DFT (LDA) gives tetragonal VWO5 (vanadium tungsten oxide) (space group I4mm) a DOS near E_F (about ±0.2 eV) of 0.296 states/eV per atom.
DFT-r2SCAN predicts that W2PtSi3 (space group Cm) (on the lattice of W2GeSi3) has a DOS near E_F (about ±0.2 eV) of 0.427 states/eV per atom.
DFT (LDA) gives triclinic ordered In0.2Ga0.6Al0.2N (space group P1) (P1 order with 80% unlike pairs) (remark: doubtful: it includes the strain energy of another functional's geometry) an E_f of -0.98 eV/atom.
rev-vdW-DF2 predicts that tetragonal Cd3Se2SnTe2 (space group P4mm) (+2% biaxial strain in the (001) plane) has a V/N of 27.4 Å^3/atom.
HSE06@PBE gives InGa5N6 (space group P3m1) (+3% biaxial strain in the (0001) plane) a calculated smallest valence-to-conduction band gap at the same k-point of 1.886 eV.
DFT-PBE gives rhombohedral zinc metastannate (space group R3c) (remark: doubtful) a direction-averaged optical dielectric constant of 5.042 and a mean long-wavelength refractive index of 2.245.
DFT-PBEsol predicts that tetragonal BaFe2P2 (barium iron phosphide) (space group I4/mmm) (-2% biaxial strain in the (100) plane) has a V/N of 16.9 Å^3/atom. When unstrained BaFe2P2 (I4/mmm) is measured, the volume is 18.35 Å³/atom (diffraction).
DFT-PBEsol predicts that cubic intermetallic AgAu3 (space group Pm-3m) (on the lattice of CuAu3) (remark: without LO-TO splitting) has a highest optical phonon frequency at Γ of 194 1/cm.
DFT (LDA) gives tetragonal lead fluoride (space group P4_12_12) an electron band mass of 0.71 m0.
DFT-PBE predicts that B3 aluminum phosphide has a reciprocal of the direction-averaged inverse hole effective mass of 0.353 m0.
DFT (LDA) gives rhombohedral GeSi6 (space group R3m) (+1% biaxial strain in the (0001) plane) a calculated smallest valence-to-conduction band gap at the same k-point of 1.016 eV.
DFT-PBEsol predicts that trigonal C2SiTi (space group P3m1) (remark: doubtful) has an electron band mass of 0.89 m0.
DFT-PBEsol gives hexagonal Y2ScAlO6 (yttrium scandium aluminum oxide) (space group P-6m2) (on the lattice of La2ScAlO6) a ⟨d_NN⟩ of 2.070 Å and an Y-site bond length averaged over the 6 nearest neighbours of 2.364 Å.
DFT-PBE gives trigonal ordered ZnSe0.5Te0.5 (space group P3m1) a reciprocal of the direction-averaged inverse hole effective mass of 0.195 m0, a G_H of 23.44 GPa, a Hill Young's modulus E_H of 60.48 GPa, a C11 of 81.04 GPa and a C12 of 34.88 GPa.
DFT-PBE predicts that tetragonal TiNbN2 (titanium niobium nitride) (space group P4/mmm) has a lattice constant a of 3.074 Å, a c of 4.336 Å, a theoretical density of 6.840 g/cm³ and a ⟨d_NN⟩ of 2.168 Å.
DFT (LDA) gives orthorhombic boron nitride (space group Fmm2) (-2% uniaxial strain along [010]) an E_strain of 0.621 meV/atom, a uniaxial tensile stress (negative in compression) of -0.703 GPa and a reciprocal of the direction-averaged inverse hole effective mass of 0.891 m0.
DFT-PBEsol gives TiO2 (space group P42/nmc) (at 7.5 GPa) a H − H(P21/c) of 95.16 meV/atom.
DFT (LDA) predicts that cubic intermetallic VOs2Al (space group Fm-3m) has a DOS near E_F (about ±0.2 eV) of 0.291 states/eV per atom and a mean Fermi speed of 3.577 10⁵ m/s.
AM05 predicts that SiO2 (space group C2/c) (+0.8% biaxial strain in the (010) plane) has an E_strain of 0.116 meV/atom and an avg. in-plane stress (+ = tension) of 0.690 GPa.
DFT-PBEsol predicts that monoclinic CoNi3Si4 (cobalt nickel silicide) (space group Pm) (+3% biaxial strain in the (010) plane) has a lattice constant a of 5.313 Å, a unit-cell parameter b of 3.062 Å, a c of 5.808 Å, a theoretical density of 6.105 g/cm³, a ⟨d_NN⟩ of 2.273 Å and a shortest Co nearest-neighbour distance of 2.261 Å.
DFT-r2SCAN gives trigonal Al2AsBi (space group P3m1) a C44 of 25.73 GPa, a VRH Poisson's ratio of 0.262, a polycrystalline longitudinal sound velocity of 4.356 km s⁻¹, a v_t (polycrystal) of 2.475 km s⁻¹ and a Debye temperature Θ_D from the average sound velocity of 272.3 K.
DFT-r2SCAN gives orthorhombic Mo3ReS8 (molybdenum rhenium sulfide) (space group Pmm2) (-3% biaxial strain in the (010) plane) a calculated band-gap energy of 0.00 eV.
DFT (LDA) gives rhombohedral TiSn2Se6 (titanium tin selenide) (space group R-3) (-0.5% biaxial strain in the (0001) plane) a calculated band-gap energy of 0.00 eV.
DFT-PBEsol gives orthorhombic Ag2Al6Co2CuNi (space group Pmm2) a net magnetization of 0.06 μB/atom.